formula, space group, case, method, remark, result, measured
4H-stannic sulfide, -, -, B3LYP, -, computed direct band gap 3.001 eV, SnS2 (P-3m1): smallest direct gap = 2.88 eV (optical measurement)
MnGe4, Im-3m, -, DFT (PBEsol), -, mean atomic volume 17.7 A^3/atom, -
monoclinic Al3InN2As2, "Cm, No. 8", -, DFT (r2SCAN), -, D(E) averaged from about 0.2 eV below to about 0.2 eV above E_F 0.088 states/eV per atom, -
Ni2Al, Fd-3m, -, hybrid DFT (HSE06), -, formation energy per atom -0.19 eV atom⁻¹, -
V3WSi2, Fmm2, -, HSE12s, -, mean atomic volume 13.2 A^3/atom, -
Ti2C, P42/mnm, -, DFT (PBEsol), -, density 4.634 g/cm3; avg. NN distance r_NN 2.104 angstrom; unit-cell parameter a 4.984 angstrom; c 3.109 angstrom; average distance from the Ti site to its 3 nearest neighbors 2.105 angstrom, -
GaAlTeS, P3m1, -1.6% biaxial strain in the (0001) plane, GAM, -, computed direct band gap 1.156 eV, -
SrMgO2, P4/nmm, -, r2SCAN+rVV10, -, average electron effective mass 0.55 m_0, -
hexagonal SrLiP, "P6_3/mmc, No. 194", -, MACE-MPA-0 (machine-learned potential), -, mean atomic volume 22.4 A^3/atom, -
FePdPt2, P4/mmm, -0.75% uniaxial strain along [110], DFT (LDA), doubtful, Fermi velocity averaged over the Fermi surface 2.564 10⁵ m/s; spin polarization near E_F -48.53 %, -
tetragonal CdK2GeSe4, "I-42m, No. 121", -, DFT (PBEsol), -, bulk modulus B_0 24 GPa, -
cubic Cu4AuLa, "F-43m, No. 216", -, DFT (LDA), -, mean atomic volume 14.8 A^3/atom, -
orthorhombic AuPtIrTi, "Pmmm, No. 47", on the lattice of TiIrPtNi, hybrid DFT (HSE06), -, lowest optical phonon frequency at Γ (imaginary shown as negative) 135.7 cm⁻¹, -
tetragonal SrSeO4 (strontium selenate), "I4_1/a, No. 88", -2.25% biaxial strain in the (001) plane, r2SCAN+D4, -, lowest optical phonon frequency at Γ (imaginary shown as negative) 99.42 cm⁻¹; average electronic part of the relative permittivity 2.998; long-wavelength index of refraction (isotropic average) 1.732; birefringence (n_e − n_o) -0.010, -
Ba2Ag, P-3m1, -, PET-OMAD-S (machine-learned potential), -, elastic stiffness c44 23.15 GPa; Poisson's ratio ν_H in the Hill approximation 0.149; polycrystalline P-wave velocity 2.499 km/s; polycrystalline transverse sound velocity 1.605 km/s; elastic Debye temperature θ_D 142.3 K, -
orthorhombic Hg2Mg2TeSe3, "Fmm2, No. 42", -, DFT (PBEsol), -, directional harmonic mean hole mass ⟨1/m_h*⟩⁻¹ 0.175 m_0; Voigt–Reuss–Hill shear modulus 13.80 GPa; Young's modulus E in the Hill approximation 37.64 GPa; ω_max(Γ) of the simulation cell 275.7 cm⁻¹; MgHgTe2–MgHgSe2 mixing energy (P-4m2 endmembers as reference) 6.232 meV per atom; Poisson's ratio ν_H in the Hill approximation 0.363, -